DFT results

| Formula | Symmetry | System | observed | Functional | Remark | Result |
|---|---|---|---|---|---|---|
| trigonal Be2CaAs2 | P-3m1 | - | - | DFT (LDA) | - | elastic stiffness coefficient c33 155.7 GPa; elastic stiffness coefficient c44 38.84 GPa; Poisson's ratio (Voigt–Reuss–Hill average) 0.235; polycrystalline P-wave velocity 6.019 km s⁻¹; transverse acoustic velocity v_T in polycrystalline form 3.544 km s⁻¹; elastic-constant Debye temperature T_D 456.6 K |
| orthorhombic ordered Hf0.25Ti0.75Si | Pmm2 | - | - | DFT (LDA) | doubtful: it includes the strain energy of another functional's geometry | E_f -0.56 eV/atom |
| antiperovskite ZnCNi3 | - | - | - | DFT-PBEsol | - | electronic DOS in a window of about ±0.2 eV centered on the Fermi energy 0.807 states/eV per atom |
| Mg2Zn3O5 | Imm2 | - | - | DFT-PBEsol | - | unit cell dimension a 3.233 Å; length of lattice vector b 16.09 Å; unit cell dimension c 4.560 Å; crystal density 4.548 g/cm3; average distance from each atom to its closest neighbor 1.970 Å; shortest Zn–neighbor distance in the first coordination shell 1.970 Å |
| vanadium(III) oxybromide | - | free-standing 2D crystal | - | DFT-HSE06 | - | maximum site-projected spin moment 1.517 Bohr magnetons |
| CaCdZn | Ima2 | +3% biaxial strain in the (001) plane | - | PBE+D3(BJ) | - | electronic DOS in a window of about ±0.2 eV centered on the Fermi energy 0.607 states/eV per atom |
| tetragonal Sn2CaBaO6 | P4/mmm | - | - | DFT-PBEsol | - | cell volume per atom 13.5 Å³ per atom |
| monoclinic rubidium tungstate | C2/m | (001) biaxial strain, ε = +0.75% | unstrained Rb2WO4 (C2/m): volume 20.38 Å³/atom (diffraction) | PET-MAD-S 1.6+D3(BJ) (machine-learned potential) | - | cell volume per atom 20.1 Å³ per atom |
| Sb2Te2S | R3m | - | - | HSE06@PBE | - | calculated VBM–CBM gap 0.61 eV |
| orthorhombic IrTiGe2 | Pmn2_1 | at the lattice parameters of TiNiGe2 | - | DFT (LDA) | - | electronic DOS in a window of about ±0.2 eV centered on the Fermi energy 0.519 states/eV per atom |
| cubic CoRu | Pm-3m | - | - | DFT-PBEsol | - | average v_F 3.170 10⁵ m/s; spin polarization near the Fermi level -52.12 %; maximum site-projected spin moment 1.300 Bohr magnetons; E − E(CuPt-type) 158.8 meV atom⁻¹ |
| trigonal ordered Si1.5Ge0.5C | P3m1 | - | - | DFT (LDA) | - | electronic DOS in a window of about ±0.4 eV centered on the Fermi energy 0.141 states/eV per atom |
| orthorhombic SnTiCaSrO6 | Pmmm | pressure: 2.5 GPa | - | DFT-PBE | - | calculated VBM–CBM gap 2.86 eV |
| tetragonal Ni3Pd3FeMn | P-4m2 | (100) biaxial strain, ε = -0.8% | - | DFT-PBEsol | - | electronic DOS in a window of about ±0.2 eV centered on the Fermi energy 0.682 states/eV per atom; spin polarization near the Fermi level -38.97 %; maximum site-projected spin moment 3.665 Bohr magnetons; strain energy per atom 1.266 meV atom⁻¹; mean in-plane stress σ_∥ (positive = tensile) -1.975 GPa |
| tetragonal B2PN | P-4m2 | (001) biaxial strain, ε = -1.6% | - | DFT-PBEsol | without LO-TO splitting | maximum zone-center phonon frequency (no LO-TO splitting) 927 cm-1 |
| monoclinic ordered Ge0.625Si0.375 | Cm | - | - | HSE06@PBE | - | calculated VBM–CBM gap 0.77 eV |
| hexagonal PtScMgSi | P6_3mc | -3% strain applied along the [1-100] axis | - | DFT-PBEsol | - | unit cell dimension a 4.223 Å; unit cell dimension c 8.684 Å; crystal density 7.093 g/cm3; average distance from each atom to its closest neighbor 2.608 Å; shortest Pt–neighbor distance in the first coordination shell 2.427 Å; longest Pt bond length in the first coordination shell 2.483 Å |
| trigonal Zn2Mg2S3Se | P3m1 | (10-10) biaxial strain, ε = +0.8% | - | DFT-PBEsol | - | cell volume per atom 21.7 Å³ per atom |
| BiSb3Se6 | - | free-standing 2D crystal | - | DFT (LDA) | - | ionization energy 5.57 eV |
| TaSi2C3 | P3m1 | - | - | DFT (LDA) | - | electronic DOS in a window of about ±0.2 eV centered on the Fermi energy 0.416 states/eV per atom |
| hexagonal ordered Co2Si0.25Ge0.75 | P-6m2 | pressure: 2.5 GPa | - | DFT-r2SCAN | - | unit cell dimension a 3.917 Å; unit cell dimension c 9.805 Å; crystal density 9.143 g/cm3; average distance from each atom to its closest neighbor 2.314 Å; shortest Ge–neighbor distance in the first coordination shell 2.262 Å; longest Ge bond length in the first coordination shell 2.603 Å |
| orthorhombic PbSc2MgO6 | Imm2 | - | - | LAK | - | calculated VBM–CBM gap 0.99 eV |
| tetragonal aluminum vanadate | I4_1/a | - | - | DFT-r2SCAN | doubtful: it includes the strain energy of another functional's geometry | E_f -2.66 eV/atom |
| monoclinic Bi2Sn6AuPd | C2 | at the lattice parameters of NiAuSn6Bi2 | - | DFT-PBEsol | - | average distance from each atom to its closest neighbor 2.801 Å; Pd-site bond length averaged over the 8 nearest neighbours 2.809 Å |